According to PBEsol, Ir2ZrSc (space group Fm-3m, #225) (remark: without LO-TO splitting) has a highest Γ-point phonon frequency of 257 cm⁻¹. At the PBEsol level, SnPb3O6 (space group R-3, #148) (+2% strain applied along the [11-20] axis) (remark: without LO-TO splitting) shows a highest Γ-point phonon frequency of 626 cm⁻¹. At the PET-OMat-S (machine-learned potential) level, InTl3Ba4As4 (space group Cm, #8) (remark: without LO-TO splitting) shows a highest Γ-point phonon frequency of 156 cm⁻¹. According to r2SCAN, ilmenite-type magnesium metagermanate (space group R-3, #148) (+3% (10-10) biaxial strain, out-of-plane dimension fixed) (remark: without LO-TO splitting) has a highest Γ-point phonon frequency of 674 cm⁻¹. Experimentally, unstrained MgGeO3 (R-3) has a highest zone-centre phonon of 719 cm⁻¹ (powder, 293 K, Raman spectroscopy). According to PET-MAD-S 1.6 (machine-learned potential), LaYO3 (space group P-6m2) (remark: without LO-TO splitting) has a highest Γ-point phonon frequency of 627 cm⁻¹. At the HSE06 level, HfZrGe2O8 (space group Immm, #71) (at a pressure of 5 GPa) (remark: without LO-TO splitting) shows a highest Γ-point phonon frequency of 848 cm⁻¹. At the HSE06 level, Co3IrNb2 (space group R-3m, #166) (remark: without LO-TO splitting) shows a highest Γ-point phonon frequency of 356 cm⁻¹. According to PET-OMat-S (machine-learned potential), half-Heusler PtMgSb (remark: without LO-TO splitting) has a highest Γ-point phonon frequency of 226 cm⁻¹. According to PET-OMAD-S (machine-learned potential), SnMgCa (space group P6_3mc, #186) (remark: without LO-TO splitting) has a highest Γ-point phonon frequency of 253 cm⁻¹. At the PBEsol level, TiIr2In (space group P4/mmm) (remark: without LO-TO splitting) shows a highest Γ-point phonon frequency of 227 cm⁻¹. At the HSE06 level, Au4Si (space group I-42m) (-1.5% uniaxial strain along [110]) (remark: without LO-TO splitting) shows a highest Γ-point phonon frequency of 316 cm⁻¹. According to r2SCAN, Pd3Si2 (space group R-3m, #166) (biaxially strained by +2.4% in the (0001) plane) (remark: without LO-TO splitting) has a highest Γ-point phonon frequency of 371 cm⁻¹. According to PET-OMAD-S (machine-learned potential), Ba2SrMg2Sb4 (space group C2/m) (remark: without LO-TO splitting) has a highest Γ-point phonon frequency of 234 cm⁻¹. At the PBEsol level, GaCuPt (space group P6_3/mmc, #194) (remark: without LO-TO splitting) shows a highest Γ-point phonon frequency of 245 cm⁻¹. At the PBEsol level, Al3Cu2 (space group P-3m1, #164) (remark: without LO-TO splitting) shows a highest Γ-point phonon frequency of 355 cm⁻¹. According to PET-OMat-S (machine-learned potential), Pt2BaAs (space group I-42d, #122) (-2% strain applied along the [110] axis) (remark: without LO-TO splitting) has a highest Γ-point phonon frequency of 306 cm⁻¹. At the PBEsol level, CrMo2W (space group P4/mmm, #123) (remark: without LO-TO splitting) shows a highest Γ-point phonon frequency of 262 cm⁻¹. At the PBEsol level, Al4GaN2As3 (space group I-4m2, #119) (remark: without LO-TO splitting) shows a highest Γ-point phonon frequency of 531 cm⁻¹. At the HSE12s level, Cu3Ti (space group Fm-3m, #225) (remark: without LO-TO splitting) shows a highest Γ-point phonon frequency of 267 cm⁻¹. According to PBEsol, Al3CuNiPt (space group P3m1, #156) (remark: without LO-TO splitting) has a highest Γ-point phonon frequency of 333 cm⁻¹. According to r2SCAN, MgB2GeO6 (space group R-3, #148) (biaxially strained by +1.5% in the (11-20) plane) (remark: without LO-TO splitting) has a highest Γ-point phonon frequency of 1245 cm⁻¹. According to SevenNet-l3i5 (machine-learned potential), NbTaSnO6 (space group Cm, #8) (biaxially strained by +0.5% in the (001) plane) (remark: without LO-TO splitting) has a highest Γ-point phonon frequency of 794 cm⁻¹. According to r2SCAN+D3(BJ), Zr3S2Se4 (space group P-3m1, #164) (remark: without LO-TO splitting) has a highest Γ-point phonon frequency of 328 cm⁻¹. According to PBEsol, GeSiC2 (space group P-4m2, #115) (at a pressure of 4 GPa) (remark: without LO-TO splitting) has a highest Γ-point phonon frequency of 796 cm⁻¹.